DFT results

compound	space group	case	method	remark	result	measured
Mg6S5Se	P3m1	As substituting for Se, 1 in 4	DFT-r2SCAN	doubtful: the moment doesn't fit the electron count, so bands are partly filled on this k-mesh	net spin moment of the cell 0.778 μB; largest spin moment on one atom 0.264 μB	-
Al6TaTi	P4/mmm, No. 123	neutral N in an interstitial position, pure-element reservoirs, 32-atom supercell	LAK	doubtful: it includes the strain energy of another functional's geometry	formation energy 0.06 eV	-
MgGePb2N4	I-4, No. 82	In replacing Ge, 1 out of 4	PBE+D3	doubtful: the cell isn't fully relaxed	substitution energy 0.67 eV	-
LaCuOS	P-6m2	-	DFT-HSE06	-	theoretical band gap 1.31 eV	LaCuOS (P4/nmm): band gap = 3.1 eV
hcp cobalt	-	substitutional Mn atom, 1 out of 36	DFT-r2SCAN	doubtful: it includes the strain energy of another functional's geometry	substitution energy 0.34 eV	-
GeSiO4	Cmmm	(100) surface, 9.2 Å film	PBE0@PBE	-	theoretical band gap 5.41 eV	-
RhCo4	Immm	-	DFT-PBEsol	-	volume 11.2 Å³ per atom	-
Ga2AlN3	Immm	(010) surface, 8.3 Å film	PBE0@PBE	-	ionization potential 5.64 eV	-